DFT results

1. rhombohedral VTaC<sub>2</sub> (No. 166), +0.5% biaxial strain in the (0001) plane: PBE (0001) out-of-plane strain -0.299 %
2. rhombohedral MgCaO<sub>2</sub> (No. 166), -2% biaxial strain in the (11-20) plane: PBE calculated minimum vertical band gap 4.223 eV
3. cubic Sn<sub>5</sub>Si<sub>3</sub> (No. 215): PBEsol heat of formation 0.13 eV atom⁻¹
4. trigonal Au<sub>2</sub>BiGaO<sub>4</sub> (No. 164): r2SCAN reciprocal of the direction-averaged inverse hole effective mass 0.511 m₀
5. trigonal CaZn<sub>3</sub>O<sub>4</sub> (No. 156): PBEsol volume per atom 13.1 Å³ per atom
6. orthorhombic SiGe (No. 25), +2.4% biaxial strain in the (001) plane: vdW-DF strain energy per atom 10.29 meV/atom, mean in-plane stress σ<sub>∥</sub> (positive = tensile) 2.842 GPa
7. Cd4SSeTe2 (Pm), at 2 GPa: PBE a 7.243 angstrom, lattice parameter b 4.415 angstrom, lattice parameter c 7.646 angstrom, ρ<sub>calc</sub> 5.541 g/cm^3, nearest-neighbor distance averaged over all atoms 2.639 angstrom, d<sub>min</sub>(Cd–first shell) 2.537 angstrom
8. In3AlBi4 (P3m1): MACE-MPA-0+D3(BJ) (machine-learned potential) C44 8.66 GPa, VRH Poisson's ratio 0.389, aggregate compressional wave velocity V<sub>P</sub> 2.734 km s⁻¹, S-wave velocity of the polycrystalline material 1.166 km s⁻¹, Debye temperature from elastic constants 118.5 K
9. Mg2Cd2CaZnSe6 (Cm): r2SCAN heat of formation -1.19 eV atom⁻¹
10. rhombohedral Ti<sub>3</sub>VC<sub>2</sub>N<sub>2</sub> (No. 160), -4.5% biaxial strain in the (0001) plane: GFN1-xTB (tight binding) strain energy per atom 59.57 meV/atom, mean in-plane stress σ<sub>∥</sub> (positive = tensile) -24.86 GPa
11. trigonal InB<sub>3</sub>Al<sub>2</sub>N<sub>6</sub> (No. 156): SevenNet-0 (machine-learned potential) volume per atom 9.0 Å³ per atom
12. monoclinic SnSi<sub>5</sub>C<sub>6</sub> (No. 5), at 10 GPa: PBE calculated minimum vertical band gap 1.517 eV
13. hexagonal MnIr<sub>3</sub> (No. 194): MACE-MPA-0 (machine-learned potential) (remark: not the ground state) volume per atom 14.0 Å³ per atom
14. monoclinic WMoO<sub>6</sub> (No. 11): PBE a 6.707 angstrom, lattice parameter b 5.330 angstrom, lattice parameter c 6.707 angstrom, ρ<sub>calc</sub> 5.395 g/cm^3, nearest-neighbor distance averaged over all atoms 1.822 angstrom, β angle of the conventional unit cell 105.2 deg
15. monoclinic Co<sub>3</sub>Ni<sub>3</sub>Sn<sub>4</sub>S<sub>4</sub> (No. 8), -1.6% biaxial strain in the (001) plane: PBEsol volume per atom 15.1 Å³ per atom
16. Sn4Se3S (Pm-3m): PBE aggregate compressional wave velocity V<sub>P</sub> 3.966 km s⁻¹, S-wave velocity of the polycrystalline material 2.245 km s⁻¹, Debye temperature from elastic constants 247.5 K
17. lead selenide, two-dimensional crystal: PBEsol EA 3.29 eV
18. cubic tin (No. 221): PBEsol ρ<sub>calc</sub> 7.045 g/cm^3, nearest-neighbor distance averaged over all atoms 3.036 angstrom, a 3.036 angstrom, ⟨d<sub>NN</sub>⟩ (Sn site, 6-fold coordination) 3.036 angstrom; vs experiment: Sn (A5, I41/amd): density 7.3 g/cm³ (298 K)
19. orthorhombic magnesium niobate (No. 60), +1.5% shear strain between [100] and [010]: r2SCAN calculated minimum vertical band gap 4.087 eV; vs experiment: unstrained MgNb2O6 (Pbcn): optical gap 4.2 eV (single crystal, 15 K, optical absorption edge)
20. rhombohedral gadolinium monoxide (No. 160): PBE maximum spin magnetic moment on a single atom 6.766 μ_B
21. trigonal GaAlN<sub>2</sub> (No. 156): r2SCAN E − E(Pmc21) 5.71 meV/atom
22. Be2TaVC2 (P-6m2): MACE-MPA-0 (machine-learned potential) bulk modulus K 301 GPa
23. In2GaAl3N6 (Cm), -2.25% biaxial strain in the (001) plane, other dimensions held: PBEsol nearest-neighbor distance averaged over all atoms 1.915 angstrom, d<sub>min</sub>(N–first shell) 1.845 angstrom, maximum distance from N to its first-shell neighbors 2.133 angstrom
24. rhombohedral Sc<sub>5</sub>Al<sub>3</sub>N<sub>8</sub> (No. 166): r2SCAN volume per atom 10.3 Å³ per atom